compound & space group & case & method & remark & result & measured \\
\hline
CdY2Ag intermetallic & P4/mmm, no. 123 & - & LDA & - & enthalpy of formation -0.38 eV atom⁻¹ & - \\
Ta2Nb4Mo5W intermetallic & I4/mmm, no. 139 & - & PET-OMAD-S (machine-learned potential) & - & V/N 16.3 Å3/atom & - \\
PtPd2Ga intermetallic & P4/mmm, no. 123 & - & PET-MAD-S 1.6 (machine-learned potential) & - & V/N 14.7 Å3/atom & - \\
Sn3Se2Te & C2/c, no. 15 & - & PET-MAD-S 1.6 (machine-learned potential) & - & enthalpy of formation -0.36 eV atom⁻¹ & - \\
ZrIr2Ga intermetallic & I4/mmm, no. 139 & - & SevenNet-l3i5 (machine-learned potential) & - & V/N 16.1 Å3/atom & - \\
barium indium germanide BaInGe & P3m1, no. 156 & - & BEEF-vdW & - & V/N 33.1 Å3/atom & - \\
Mg5ZnTe6 & P-31m & +2% uniaxial strain along [0001] & PET-MAD-S 1.6 (machine-learned potential) & - & minimum optical phonon frequency ω_min at the Γ point (imaginary modes negative) 36.01 cm^-1 & - \\
Au3Cu intermetallic & I4/mmm, no. 139 & - & PET-OMAD-S (machine-learned potential) & without LO-TO splitting & top zone-centre optical mode 162 cm^-1 & - \\
barium strontium telluride BaSrTe2 & R-3m, no. 166 & -1.5% uniaxial strain along [11-20] & r2SCAN & - & V/N 40.5 Å3/atom & - \\
Y2ZrIr3 & P-3m1 & - & PBEsol & - & minimum optical phonon frequency ω_min at the Γ point (imaginary modes negative) 65.12 cm^-1 & - \\
lutetium iron silicide LuFe2Si2 & I4/mmm, no. 139 & - & PBEsol+SOC & - & DOS near EF (about ±0.2 eV) 0.974 states/eV per atom & - \\
Rb2AsOF5 & I4mm & +1% biaxial strain in the (110) plane & r2SCAN & without LO-TO splitting & top zone-centre optical mode 872 cm^-1 & - \\
potassium azide (KN3) & R-3m, no. 166 & - & r2SCAN & - & V/N 20.3 Å3/atom & KN3 (I4/mcm): volume = 16.62 Å³/atom (diffraction) \\
palladium germanide PdGe2 & Pnnm, no. 58 & - & HSE06 & - & V/N 17.5 Å3/atom & - \\
Nb4Mo3Ru intermetallic & Pmmm, no. 47 & - & OFR2 & - & DOS near EF (about ±0.2 eV) 0.582 states/eV per atom & - \\
orthorhombic osmium diboride & - & +2% biaxial strain in the (001) plane, other dimensions held & AM05 & - & DOS near EF (about ±0.2 eV) 0.210 states/eV per atom; E(ε) − E(0) 16.32 meV atom⁻¹; ⟨σ∥⟩ (tension positive) 13.99 GPa & - \\
W2Nb2GeSi7 & P4mm, no. 99 & - & PET-MAD-S 1.6 (machine-learned potential) & - & V/N 14.1 Å3/atom & - \\
TaPt2Se4Te2 & C2/m, no. 12 & - & PBEsol & doubtful: it includes the strain energy of another functional's geometry & enthalpy of formation -0.27 eV atom⁻¹ & - \\
CuAu2PdIn intermetallic & P3m1, no. 156 & - & r2SCAN & doubtful: this method may have relaxed the cell to another structure than the given one & DOS near EF (about ±0.2 eV) 0.381 states/eV per atom; elastic tensor component C11 142.2 GPa; elastic tensor component C12 124.3 GPa; elastic tensor component C13 92.33 GPa; elastic tensor component C33 170.1 GPa; elastic tensor component C44 6.79 GPa & - \\
Si4GeSn3 & Cmm2, no. 35 & - & rev-vdW-DF2 & - & DOS near EF (about ±0.2 eV) 0.033 states/eV per atom & - \\
La2TaNb3Co4 intermetallic & C222, no. 21 & - & r2SCAN & - & DOS near EF (about ±0.2 eV) 0.620 states/eV per atom & - \\
NiPdSn & I4/mmm & - & MACE-MPA-0 (machine-learned potential) & - & enthalpy of formation -0.30 eV atom⁻¹ & - \\
scandium indium nitride ScInN2 & I41/amd, no. 141 & - & r2SCAN & - & lattice parameter along the a axis 4.604 Å; c 9.136 Å; D_calc 6.440 g/cc; mean NN distance 2.249 Å; minimum first-shell distance around Sc 2.231 Å; maximum distance from Sc to its first-shell neighbors 2.303 Å & - \\
Co4Al5Si3 & P-43m & - & PBEsol & - & speed of sound (longitudinal, polycrystalline) 7.003 km s⁻¹; S-wave velocity of the polycrystalline material 3.529 km s⁻¹; θD from elastic constants 491.5 K & - \\
V2Al intermetallic & Cmcm, no. 63 & - & r2SCAN+D3(BJ)-ATM & - & DOS near EF (about ±0.2 eV) 0.806 states/eV per atom & - \\
zirconium molybdenum silicide Zr3MoSi2 & Cmmm, no. 65 & - & r2SCAN & without LO-TO splitting & top zone-centre optical mode 340 cm^-1 & - \\
Y4SnN2S & P-6m2, no. 187 & - & PBEsol & - & resistivity ρ at 300 K 25.6 uOhm cm & - \\
elpasolite Cs2LiLuCl6 & - & - & r2SCAN & - & V/N 28.2 Å3/atom & - \\
palladium silicide Pd2Si3 & P63/mmc, no. 194 & - & rMS-RPBEl & - & enthalpy of formation -0.30 eV atom⁻¹ & - \\
Ga5Al2SbAs6 & R3m & - & MACE-MPA-0 (machine-learned potential) & without LO-TO splitting & top zone-centre optical mode 332 cm^-1 & - \\
CdBe7S5Se3 & P3m1 & - & r2SCAN & without LO-TO splitting & top zone-centre optical mode 637 cm^-1 & - \\
magnesium selenate (MgSeO4) & Cmcm, no. 63 & - & PBEsol & without LO-TO splitting & top zone-centre optical mode 941 cm^-1 & - \\